Calculated properties

GGA-PBEsol predicts that the (110) surface of LaZn4 (Cmcm) (15.9 Å film) has a computed band gap of 0.00 eV.
HISS predicts that a (100) film of LaTaGe (about 8 Å thick (on the ordered crystal's own axes), with Y for the outermost La) has a computed band gap of 0.00 eV.
HISS predicts that the CoAl6Ge2 (10-10) surface (P-62m) (11.5 Å film) has a computed band gap of 0.00 eV.
GGA-PBEsol predicts that the TiTa2NbC4 (100) surface (I-4m2) (11.0 Å film) has a computed band gap of 0.00 eV.
HSE06 hybrid DFT gives CaRhSb2 (P4/nmm) a computed band gap of 0.00 eV.
GGA-PBEsol gives the RbHS (11-20) surface (R3m) (7.7 Å film) a computed band gap of 2.89 eV.
r2SCAN meta-GGA gives the FeZn (110) surface (P4/mmm) (8.9 Å film) a computed band gap of 0.00 eV.
In experiments on Nb3Au (A15, Pm-3n), the band gap is 0 eV (a metal, no gap). optB88-vdW gives Nb3Au (P4/mmm) a computed band gap of 0.00 eV.
rVV10 gives a two-dimensional crystal of ZrSn2S2Se4 (C2/m) (2 layers) a computed band gap of 0.17 eV.
HSE06 hybrid DFT predicts that Cs2Ca2H2Cl3F (Fmmm) has a computed band gap of 4.62 eV.
HSE06 hybrid DFT gives the Y8IrZn2 (110) surface (C2/m) (9.6 Å film) a computed band gap of 0.00 eV.
GGA-PBEsol predicts that Hf5Zr3N4 (Cm) has a computed band gap of 0.00 eV.
As measured, bulk LaNbO4 (monoclinic fergusonite, C2/c) has a band gap of 4.35 eV (powder, UV-vis diffuse reflectance). r2SCAN meta-GGA gives the LaNbO4 (010) surface (Cmc21) (14.6 Å film) a computed band gap of 3.33 eV.
WC predicts that the TiVO4 (110) surface (Pmma) (4.0 Å film) has a computed band gap of 0.00 eV.
HSE06 hybrid DFT gives the Mg3Zr4 (0001) surface (P63/m) (5.0 Å film) a computed band gap of 0.00 eV.
r2SCAN+rVV10 gives La2Ni2Ga (C2/c) a computed band gap of 0.00 eV.
HSE12s predicts that Hf4Zr2C3O2 (C2) has a computed band gap of 0.00 eV.
r2SCAN meta-GGA gives the CdBiS2Cl (100) surface (C2/m) (12.7 Å film) a computed band gap of 1.12 eV.
HSE06 hybrid DFT predicts that the Ca4PtAu (101) surface (P4/mmm) (16.2 Å film) has a computed band gap of 0.00 eV.
HSE06 hybrid DFT predicts that the Nb11W (001) surface (Immm) (4.9 Å film) has a computed band gap of 0.00 eV.
r2SCAN+SOC predicts that the Sc3AuAl2 (110) surface (P4/mmm) (12.0 Å film) has a computed band gap of 0.00 eV.
r2SCAN meta-GGA gives the ScCuSSe (100) surface (C2/m) (18.6 Å film) a computed band gap of 0.94 eV.
HSE06 hybrid DFT predicts that TaNb7N8 (P-6m2) has a computed band gap of 0.00 eV.
HSE06 hybrid DFT gives the (100) surface of IrZn8 (I4/mmm) (16.3 Å film) a computed band gap of 0.00 eV.
PBEsol+D3(BJ) gives a film with its surfaces parallel to the (110) planes of MgAuIn (about 9 Å thick) a computed band gap of 0.00 eV.
GGA-PBEsol gives the Mn2IrN (11-20) surface (P-6m2) (4.0 Å film) (remark: doubtful: the cell isn't fully relaxed) a computed band gap of 0.00 eV.
HSEsol predicts that a two-dimensional crystal of Ni5SiSe2 (I4/mmm) (2 layers) has a computed band gap of 0.00 eV.
r2SCAN meta-GGA predicts that LaCo (P21/m) has a computed band gap of 0.00 eV.
evGW0@PBEsol predicts that In2Al2PAs3 (Cmm2) has a computed band gap of 1.60 eV.
HSE12s predicts that the CaTiF6 (110) surface (Fm-3m) (11.6 Å film) has a computed band gap of 6.49 eV.
WC predicts that a (0001) film of Mn2Ga2Si (about 10 Å thick (on the ordered crystal's own axes)) has a computed band gap of 0.00 eV.
HSEsol predicts that the EuRh2Ge2 (100) surface (I4/mmm) (8.2 Å film) has a computed band gap of 0.00 eV.